| formula | space group | method | volume per atom [A^3/atom] | experimental value |
|---|---|---|---|---|
| KVN₂ | #129 | r²SCAN+rVV10 | 14.3 | - |
| Fe2NiGa | F-43m | r²SCAN | 11.7 | Fe2NiGa (Fm-3m): volume 12.07 Å³/atom (diffraction) |